{"compound": "Pb3Bi2Te6", "space_group": "R-3m", "method": "r²SCAN+rVV10", "mean atomic volume [Å^3/atom]": 35}
{"compound": "YZnGe", "space_group": "P63/mmc", "method": "r2SCAN", "mean atomic volume [Å^3/atom]": 20}
{"compound": "MgGa2Te4", "space_group": "I-4", "method": "PBE", "mean atomic volume [Å^3/atom]": 33}
{"compound": "AgBaF4", "space_group": "I4/mcm", "method": "r2SCAN", "mean atomic volume [Å^3/atom]": 18}
{"compound": "Co7O8", "space_group": "Fm-3m", "method": "r²SCAN+U", "mean atomic volume [Å^3/atom]": 10}
{"compound": "double perovskite Ba2InNbO6", "method": "HSE06", "mean atomic volume [Å^3/atom]": 14}
{"compound": "VBr2", "space_group": "P312", "method": "r²SCAN+rVV10", "mean atomic volume [Å^3/atom]": 24}
{"compound": "Pb2MgF6", "space_group": "Imm2", "method": "HSE06", "mean atomic volume [Å^3/atom]": 14}
{"compound": "rock-salt LuSe", "space_group": "Fm-3m", "method": "r2SCAN", "mean atomic volume [Å^3/atom]": 22, "observed": "volume 21.67 Å³/atom (diffraction)"}
{"compound": "KCrSe", "space_group": "P4/nmm", "method": "r2SCAN", "mean atomic volume [Å^3/atom]": 25}
{"compound": "LiFe3N", "space_group": "Pm-3m", "method": "r2SCAN", "mean atomic volume [Å^3/atom]": 11}
{"compound": "LuIr2B2", "space_group": "I4/mmm", "method": "r2SCAN", "mean atomic volume [Å^3/atom]": 13}
{"compound": "Zr", "space_group": "Pm-3n", "method": "PBE", "mean atomic volume [Å^3/atom]": 23, "observed": "Zr (Im-3m): volume 23.72 Å³/atom (diffraction)"}
{"compound": "KBaSb", "space_group": "P63/mmc", "method": "vdW-DF3-opt2", "mean atomic volume [Å^3/atom]": 38}
{"compound": "VWB2", "space_group": "Amm2", "method": "r2SCAN", "mean atomic volume [Å^3/atom]": 10}
{"compound": "chalcopyrite-ordered GaSb0.5As0.5", "method": "r²SCAN+rVV10", "mean atomic volume [Å^3/atom]": 25}
{"compound": "NiTa2O6", "space_group": "P42/mnm", "method": "PBE", "mean atomic volume [Å^3/atom]": 12, "observed": "volume 11.33 Å³/atom (diffraction)"}
{"compound": "Ra2AcBiO6", "space_group": "P21", "method": "r2SCAN", "mean atomic volume [Å^3/atom]": 19}
{"compound": "KB2AsO6", "space_group": "Cc", "method": "r2SCAN", "mean atomic volume [Å^3/atom]": 11}
{"compound": "SmRu2SiC", "space_group": "Cmcm", "method": "PBE", "mean atomic volume [Å^3/atom]": 15}
{"compound": "Nd2Zn6Ge3", "space_group": "P-62m", "method": "PBE", "mean atomic volume [Å^3/atom]": 19, "observed": "volume 18.75 Å³/atom (diffraction)"}
{"compound": "Sr2CrWO6", "space_group": "I4/m", "method": "r²SCAN+U", "mean atomic volume [Å^3/atom]": 13}
{"compound": "NaMn2AsTe", "space_group": "I4mm", "method": "r²SCAN+rVV10", "mean atomic volume [Å^3/atom]": 24}
{"compound": "FeCl2·2H2O", "space_group": "C2/m", "method": "r²SCAN+rVV10", "mean atomic volume [Å^3/atom]": 12, "observed": "volume 12.57 Å³/atom (diffraction)"}
{"compound": "RbVF6", "space_group": "Fm-3m", "method": "PBE", "mean atomic volume [Å^3/atom]": 25}
{"compound": "Cs2TaBr6", "space_group": "Fm-3m", "method": "r²SCAN+rVV10", "mean atomic volume [Å^3/atom]": 34}
{"compound": "LiCaFeF6", "space_group": "P42/m", "method": "r2SCAN", "mean atomic volume [Å^3/atom]": 13}
{"compound": "HfNiIr2", "space_group": "P4/mmm", "method": "r2SCAN", "mean atomic volume [Å^3/atom]": 15}
{"compound": "Ag2Te", "space_group": "P212121", "method": "PBE", "mean atomic volume [Å^3/atom]": 24, "observed": "Ag2Te (P21/c): volume 22.61 Å³/atom (diffraction)"}
{"compound": "GdPtAs", "space_group": "P63/mmc", "method": "r2SCAN", "mean atomic volume [Å^3/atom]": 21}
{"compound": "Sr2BeF6", "space_group": "P-3m1", "method": "HSE06", "mean atomic volume [Å^3/atom]": 11}
{"compound": "wurtzite InP", "space_group": "P63mc", "method": "r2SCAN", "mean atomic volume [Å^3/atom]": 26, "observed": "InP (F-43m): volume 25.41 Å³/atom (diffraction)"}